{"formula": "Rb₃CrTe₄", "sg": "I4̄3m, No. 217", "xc": "MACE-MPA-0 (machine-learned potential)", "volume [A^3/atom]": 43.9}
{"formula": "body-centered cubic elemental silver", "experimental value": "Ag (Fm-3m): volume 17.06 Å³/atom (diffraction)", "xc": "PBEsol", "volume [A^3/atom]": 16.8}
{"formula": "Pd", "sg": "Im-3m", "experimental value": "Pd (Fm-3m): volume 14.71 Å³/atom (diffraction)", "xc": "PET-OMat-S (machine-learned potential)", "volume [A^3/atom]": 15.4}
{"formula": "TaTi₃Si₂", "sg": "Fmm2, No. 42", "xc": "PET-OMat-S (machine-learned potential)", "volume [A^3/atom]": 15.7}
{"formula": "hcp magnesium metal", "experimental value": "volume 23.24 Å³/atom (diffraction)", "xc": "r2SCAN", "volume [A^3/atom]": 22.4}
{"formula": "In₅GaTe₈", "sg": "I4̄, No. 82", "xc": "PBEsol", "volume [A^3/atom]": 31.8}
{"formula": "YCuAl4Ge2", "sg": "R-3m", "xc": "vdW-DF", "volume [A^3/atom]": 20.0}
{"formula": "Cd₂Zn₂SSe₃", "sg": "R3m, No. 160", "xc": "Stillinger-Weber (force field)", "volume [A^3/atom]": 24.3}
{"formula": "MoPt3Cu2", "sg": "P4/mmm", "case": "-0.5% biaxial strain in the (001) plane", "xc": "PET-OMAD-S (machine-learned potential)", "volume [A^3/atom]": 13.7}
{"formula": "SrTa₄O₁₁", "sg": "P6₃22, No. 182", "case": "uniaxially strained by -1% along [11̄00]", "experimental value": "unstrained SrTa4O11 (P6322): volume 13.05 Å³/atom (295 K, diffraction)", "xc": "MACE-MPA-0 (machine-learned potential)", "volume [A^3/atom]": 13.4}
{"formula": "L12 Ni₃Fe", "experimental value": "volume 11.14 Å³/atom (diffraction)", "xc": "EAM (force field)", "volume [A^3/atom]": 11.1}
{"formula": "LaY₅Bi₆", "sg": "C2/m, No. 12", "case": "uniaxially strained by -2.4% along [100]", "xc": "r2SCAN", "volume [A^3/atom]": 32.1}
{"formula": "RhMn", "sg": "Pm3̄m, No. 221", "experimental value": "volume 14.20 Å³/atom (diffraction)", "xc": "LDA", "volume [A^3/atom]": 12.9}
{"formula": "Ti₂N₂Te", "sg": "P3̄m1, No. 164", "xc": "PBEsol", "volume [A^3/atom]": 13.9}
{"formula": "Mn₂Fe₄SiGe", "sg": "P4/mmm, No. 123", "xc": "PBEsol", "volume [A^3/atom]": 10.8}
{"formula": "Sn₃Ge₃S₂Te₄", "sg": "Pm, No. 6", "xc": "PBEsol", "volume [A^3/atom]": 26.7}